{"formula": "Fe3Si2Tm", "sg": "No. 191", "xc": "r2SCAN", "average volume per atom [A^3/atom]": 14.0}
{"formula": "Ca5CePd6", "sg": "Cmmm", "xc": "r2SCAN", "average volume per atom [A^3/atom]": 21.9}
{"formula": "Cd11CuHg12O24", "sg": "No. 12", "xc": "r2SCANh", "average volume per atom [A^3/atom]": 15.4}
{"formula": "Sc2Si", "sg": "No. 140", "xc": "r2SCAN", "average volume per atom [A^3/atom]": 20.3}
{"formula": "F6GaLiMg", "sg": "No. 102", "xc": "r2SCAN+rVV10", "average volume per atom [A^3/atom]": 10.4}
{"formula": "InNi3", "sg": "No. 194", "xc": "PBEsol", "average volume per atom [A^3/atom]": 12.5}
{"formula": "Al15Cu16GaS16Se16", "sg": "No. 5", "xc": "r2SCANh", "average volume per atom [A^3/atom]": 19.9}
{"formula": "La4Nd4O7S4", "sg": "No. 8", "xc": "r2SCAN", "average volume per atom [A^3/atom]": 20.3}
{"formula": "Ca2N3P", "sg": "No. 64", "xc": "r2SCAN", "average volume per atom [A^3/atom]": 12.5}
{"formula": "CdCu2In2Se5", "sg": "No. 20", "xc": "r2SCAN", "average volume per atom [A^3/atom]": 25.4}
{"formula": "ordered Mg0.8Zn0.2Se", "sg": "No. 160", "xc": "HSE06", "average volume per atom [A^3/atom]": 25.7}
{"formula": "CaO3Sn2", "sg": "No. 54", "xc": "r2SCAN+rVV10", "average volume per atom [A^3/atom]": 21.3}
{"formula": "Ge2ThW", "sg": "No. 62", "xc": "r2SCAN+rVV10", "average volume per atom [A^3/atom]": 20.2}
{"formula": "As23Ir8Se", "sg": "No. 6", "xc": "r2SCAN", "average volume per atom [A^3/atom]": 19.4}
{"formula": "Au7InO32Sr20", "sg": "No. 121", "xc": "r2SCANh", "average volume per atom [A^3/atom]": 15.0}
{"formula": "Cs2SrTe2", "sg": "Ibam", "case": "no spin", "xc": "r2SCAN", "average volume per atom [A^3/atom]": 54.4}
{"formula": "Al40O95Sc24Te", "sg": "No. 1", "xc": "r2SCAN", "average volume per atom [A^3/atom]": 10.2}
{"formula": "Bi4In16OTe12", "sg": "Pm", "case": "no spin", "xc": "r2SCAN+rVV10", "average volume per atom [A^3/atom]": 29.2}
{"formula": "BiCaLaO6Sr", "sg": "No. 7", "xc": "HSE06", "average volume per atom [A^3/atom]": 15.2}
{"formula": "HoPt3", "sg": "Pm-3m", "xc": "r2SCAN", "average volume per atom [A^3/atom]": 16.9, "experiment": "volume 16.71 Å³/atom (diffraction)"}
{"formula": "Fe3ZnSb8", "sg": "P2/m", "xc": "r2SCAN", "average volume per atom [A^3/atom]": 21.9}
{"formula": "GaRh4Si3", "sg": "No. 146", "xc": "r2SCAN", "average volume per atom [A^3/atom]": 13.2}
{"formula": "ordered InTe0.5Se0.5", "sg": "No. 187", "xc": "r2SCAN+rVV10", "average volume per atom [A^3/atom]": 32.5}
{"formula": "KNb2O6Sr", "sg": "No. 123", "xc": "r2SCAN", "average volume per atom [A^3/atom]": 12.9}